1. InGa$_{5}$P$_{3}$Sb$_{3}$ (space group #156), biaxially strained by -3% in the (11-20) plane: DFT-r2SCAN (remark: without LO-TO splitting) highest zone-center phonon frequency 378 cm-1
2. ZrWSn$_{2}$S$_{8}$ (space group #12): DFT-PBEsol (remark: without LO-TO splitting) highest zone-center phonon frequency 354 cm-1
3. alpha-magnesium chloride (space group #166), shear strain of +1.8% between the [1-100] and [11-20] directions: HSE06+D3 (remark: without LO-TO splitting) highest zone-center phonon frequency 353 cm-1
4. Mg2PN3 (space group Cmc21): r2SCAN+D4 (remark: without LO-TO splitting) highest zone-center phonon frequency 1010 cm-1
5. Cu$_{2}$HgTiSSe$_{3}$ (space group #8): SevenNet-l3i5+D3(BJ) (machine-learned potential) (remark: without LO-TO splitting) highest zone-center phonon frequency 411 cm-1
6. BSF (space group #38): r2SCAN+D3(BJ) (remark: without LO-TO splitting) highest zone-center phonon frequency 1358 cm-1
7. 3R-LaCuO$_{2}$, +2% [11-20] uniaxial strain: DFT-HSE06 (remark: without LO-TO splitting) highest zone-center phonon frequency 642 cm-1; vs expt.: unstrained LaCuO2 (3-layer polytype, R-3m): highest zone-centre phonon 652 cm⁻¹ (powder, Raman)
8. MgTiIrPt (space group #119): MACE-MPA-0 (machine-learned potential) (remark: without LO-TO splitting) highest zone-center phonon frequency 336 cm-1
9. ordered TaCuSiAs$_{0.5}$P$_{0.5}$ (space group #99): DFT-HSE06 (remark: without LO-TO splitting) highest zone-center phonon frequency 439 cm-1
10. CsCl-type RhIn, biaxially strained by -0.8% in the (110) plane: DFT (LDA) (remark: without LO-TO splitting) highest zone-center phonon frequency 197 cm-1
11. Ni$_{2}$AuPb (space group #225): DFT-r2SCAN (remark: without LO-TO splitting) highest zone-center phonon frequency 170 cm-1
12. NbCuZn (space group #63): DFT-r2SCAN (remark: without LO-TO splitting) highest zone-center phonon frequency 270 cm-1
13. AlB2N2P (space group I-4m2): PET-OMAD-S (machine-learned potential) (remark: without LO-TO splitting) highest zone-center phonon frequency 898 cm-1
14. K$_{4}$CaSnSe$_{2}$Te$_{2}$ (space group #6), cell parameters taken from K$_{4}$SnPbSe$_{2}$Te$_{2}$: DFT-PBEsol (remark: without LO-TO splitting) highest zone-center phonon frequency 267 cm-1
15. BaPb$_{2}$I$_{6}$ (space group #166): optB88-vdW (remark: without LO-TO splitting) highest zone-center phonon frequency 136 cm-1
16. AlTlP2 (space group I-42d): DFT-PBEsol (remark: without LO-TO splitting) highest zone-center phonon frequency 441 cm-1